Simulation summary

crystal; symmetry; case; theory; result; expt.
GeC; R-3m; -; PET-MAD-S 1.6 (machine-learned potential); "lattice thermal conductivity at 300 K, averaged over x, y and z 103.5 W/mK; lattice contribution to the thermal conductivity normal to the c axis at 300 K 119.2 W/mK; phonon thermal conductivity along the c-axis at 300 K 72.30 W/mK; lattice thermal conductivity (κ_xx + κ_yy + κ_zz)/3 at 300 K with one isotope per element 177.6 W/mK"; -
stishovite (SiO2); -; -; PET-MAD-S 1.6+D3(BJ) (machine-learned potential); "lattice thermal conductivity at 300 K, averaged over x, y and z 78.88 W/mK; lattice contribution to the thermal conductivity normal to the c axis at 300 K 64.58 W/mK; phonon thermal conductivity along the c-axis at 300 K 107.5 W/mK; lattice thermal conductivity (κ_xx + κ_yy + κ_zz)/3 at 300 K with one isotope per element 80.58 W/mK"; thermal conductivity = 80 W/(m K) (single crystal, 295 K, time-domain thermoreflectance)
trigonal SrMg2Sb2; P-3m1; -; PET-OMat-S (machine-learned potential); "lattice thermal conductivity at 300 K, averaged over x, y and z 5.257 W/mK; lattice contribution to the thermal conductivity normal to the c axis at 300 K 5.395 W/mK; phonon thermal conductivity along the c-axis at 300 K 4.982 W/mK; lattice thermal conductivity (κ_xx + κ_yy + κ_zz)/3 at 300 K with one isotope per element 5.321 W/mK"; -
antiperovskite Sr3NSb; -; -; PET-MAD-S 1.6 (machine-learned potential); "lattice thermal conductivity at 300 K, averaged over x, y and z 2.529 W/mK; lattice thermal conductivity (κ_xx + κ_yy + κ_zz)/3 at 300 K with one isotope per element 2.536 W/mK"; -
delafossite AgInO2; R-3m; +3.6% biaxial strain in the (0001) plane; PET-MAD-S 1.6 (machine-learned potential); "lattice thermal conductivity at 300 K, averaged over x, y and z 11.21 W/mK; lattice contribution to the thermal conductivity normal to the c axis at 300 K 9.746 W/mK; phonon thermal conductivity along the c-axis at 300 K 14.13 W/mK; lattice thermal conductivity (κ_xx + κ_yy + κ_zz)/3 at 300 K with one isotope per element 11.24 W/mK"; -
LiF; -; -; DFT-PBEsol; "lattice thermal conductivity at 300 K, averaged over x, y and z 14.36 W/mK; lattice thermal conductivity (κ_xx + κ_yy + κ_zz)/3 at 300 K with one isotope per element 14.46 W/mK"; thermal conductivity = 11.3 W/(m K) (300 K)
trigonal CaMg2Bi2; P-3m1; -; PET-MAD-S 1.6 (machine-learned potential); "lattice thermal conductivity at 300 K, averaged over x, y and z 3.844 W/mK; lattice contribution to the thermal conductivity normal to the c axis at 300 K 3.838 W/mK; phonon thermal conductivity along the c-axis at 300 K 3.856 W/mK; lattice thermal conductivity (κ_xx + κ_yy + κ_zz)/3 at 300 K with one isotope per element 3.869 W/mK"; thermal conductivity = 2.91 W/(m K) (polycrystal, 295 K, less the electrons' part, measured total less Wiedemann-Franz electronic part)
Föppl-structure LiO; -; 1.5 GPa; PET-MAD-S 1.6+D3(BJ) (machine-learned potential); "lattice thermal conductivity at 300 K, averaged over x, y and z 10.11 W/mK; lattice contribution to the thermal conductivity normal to the c axis at 300 K 11.26 W/mK; phonon thermal conductivity along the c-axis at 300 K 7.824 W/mK; lattice thermal conductivity (κ_xx + κ_yy + κ_zz)/3 at 300 K with one isotope per element 10.27 W/mK"; -